First-principles data

We ran BEEF-vdW on Al16CuRhRu6 (No. 12) (+3% biaxial strain in the (001) plane, other dimensions held) and found that its calculated band gap is 0.00 eV. We ran PBEsol+SOC on CeFSe (No. 194) (on the lattice of CeSF) and found that its calculated band gap is 0.00 eV. We ran HSE06 hybrid DFT on CdPb2S4Sn (No. 99) (+1% biaxial strain in the (001) plane) and found that its calculated band gap is 0.44 eV. We ran HISS+SOC on ZrPdGa (P63/mmc) and found that its calculated band gap is 0.00 eV. When NaCrSe2 (P-3m1) is calculated with HSE06 hybrid DFT, the calculated band gap is 1.42 eV. When MnTe (P63/mmc) (-2% biaxial strain in the (0001) plane) is calculated with DFT-LDA, the calculated band gap is 0.00 eV. Experiment gives unstrained MnTe (NiAs type, P63/mmc) a band gap of 1.27 eV. When MgSb2O6 (C2/m) is calculated with GGA-PBEsol, the calculated band gap is 1.26 eV. As measured, MgSb2O6 (P42/mnm) has an optical gap of 4.05 eV (the middle of three measurements from 3.86 to 4.3 eV, at an unstated temperature). When Al3As2GaPSb (No. 44) (Imm2 order with 50% unlike pairs) is calculated with DD-r2SCANH, the calculated band gap is 1.37 eV.